First-principles data

compound  symmetry  case  functional  result  observed
trigonal ordered In₀.₂₅Ga₀.₇₅P₀.₅Sb₀.₅  #156  -  DFT-r2SCAN  lattice constant a 4.168 Å; lattice constant c 13.75 Å; density 5.053 g/cm³; mean distance to the nearest neighbour 2.509 Å; shortest distance from In to its first shell of neighbours 2.559 Å; longest distance from In to its first shell of neighbours 2.574 Å  -
gurimite (barium orthovanadate)  -  under 12 GPa  DFT-r2SCAN  lattice constant a 5.521 Å; lattice constant c 20.90 Å; density 5.795 g/cm³; mean distance to the nearest neighbour 1.896 Å; longest distance from Ba to its first shell of neighbours 2.817 Å; change in volume -10.94 %  Ba3V2O8 (R-3m) at ambient pressure: a = 5.785, c = 21.317 Å (powder X-ray diffraction), density = 5.14 g/cm³
tetragonal AlZnBaSi₂  #119  -  DFT-r2SCAN  lattice constant a 4.524 Å; lattice constant c 10.23 Å; density 4.534 g/cm³; mean distance to the nearest neighbour 2.739 Å  -
tetragonal BiSc₄Sb₃Se₄  #107  -  DFT-r2SCAN  lattice constant a 5.462 Å; lattice constant c 19.88 Å; density 5.993 g/cm³; mean distance to the nearest neighbour 2.805 Å  -